r2SCAN+rVV10 gives rhombohedral ruthenium gold fluoride RuAuF₆ (R3̄, no. 148) (remark: not the ground state) a total magnetic moment per atom of 0.38 Bohr magnetons per atom. r²SCAN gives Co2FeAl (Fm-3m) (-1% biaxial strain in the (001) plane) a crystal density of 7.427 g/cm^3, a mean nearest-neighbour distance of 2.443 Å, a distance from aluminum to the closest atom in its first coordination shell of 2.443 Å, a maximum distance from Al to its first-shell neighbors of 2.443 Å and an ε⊥ (normal to the (001) plane) of 1.058 %. GGA-PBEsol predicts that monoclinic thallium tin lead telluride Tl₂SnPbTe₃ (Cm, no. 8) has an average volume per atom of 33.3 Å^3/atom. GGA-PBEsol predicts that La2CuC (Immm) (remark: without LO-TO splitting) has an ω_max(Γ) of 686 cm-1. HSE predicts that cubic NbCoNiAl intermetallic (F4̄3m, no. 216) (under uniaxial strain of +1% in the [111] direction) has a total magnetic moment per atom of 0.62 Bohr magnetons per atom. M06-SX predicts that rhombohedral calcium zirconium nitride CaZrN₂ (R3̄m, no. 166) (8 GPa) has a calculated minimum vertical band gap of 2.351 eV. AM05 predicts that cubic Au₄In₇Pd intermetallic (P4̄3m, no. 215) has an average volume per atom of 22.4 Å^3/atom. MS1 gives Y2InSi (Amm2) (remark: doubtful) a Fermi-surface average of vF of 3.678 10⁵ m/s. mBEEF predicts that tetragonal CoNi₂ intermetallic (I4/mmm, no. 139) has a ΔHf of -0.03 eV per atom. PET-MAD-S 1.6 (machine-learned potential) predicts that triclinic lead titanium selenide PbTiSe₃ (P1̄, no. 2) has a Voigt–Reuss–Hill shear modulus of 13.80 GPa, a polycrystalline Young's modulus (Hill) of 35.64 GPa, a highest Γ-point phonon frequency of the simulation cell of 331.2 cm-1, a Poisson's ratio (Voigt–Reuss–Hill average) of 0.291, a longitudinal wave velocity of the polycrystalline aggregate of 2.742 km/s and a shear sound speed (polycrystalline) of 1.488 km/s. Stillinger-Weber (force field) gives monoclinic CdZn₃S₃Te (Cm, no. 8) (under uniaxial strain of +3% in the [100] direction) (remark: without LO-TO splitting) an ω_max(Γ) of 431 cm-1. WC predicts that orthorhombic HfCoZn intermetallic (Cmcm, no. 63) (under uniaxial strain of -0.75% in the [100] direction) has an average DOS within approximately ±0.2 eV of the Fermi level of 0.536 states/eV per atom. GGA-PBEsol gives monoclinic rubidium lanthanum yttrium telluride Rb₂LaYTe₄ (P2/m, no. 10) an elastic-constant Debye temperature TD of 177.3 K. r²SCAN gives monoclinic beryllium zinc cadmium sulfide Be₂ZnCdS₄ (Pm, no. 6) (cell parameters taken from Be₂ZnCdSe₄) (remark: without LO-TO splitting) an ω_max(Γ) of 480 cm-1. r²SCAN predicts that V6Mo3Mn2Cr (Cmmm) has an average DOS within approximately ±0.4 eV of the Fermi level of 0.675 states/eV per atom, a Voigt–Reuss–Hill shear modulus of 77.75 GPa, a polycrystalline Young's modulus (Hill) of 210.5 GPa, a highest Γ-point phonon frequency of the simulation cell of 343.8 cm-1, a mixing energy relative to V₂MoCr and V₂MoMn in the P4/mmm structure of -7.045 meV per atom and a Poisson's ratio (Voigt–Reuss–Hill average) of 0.354. r²SCAN predicts that orthorhombic indium tantalum oxide InTaO₄ (Cmmm, no. 65) (cell parameters taken from GaTaO₄) (remark: without LO-TO splitting) has an ω_max(Γ) of 969 cm-1. Experiment gives unstrained InTaO4 (P2/c) a highest zone-centre phonon of 829 cm⁻¹ (powder, Raman scattering).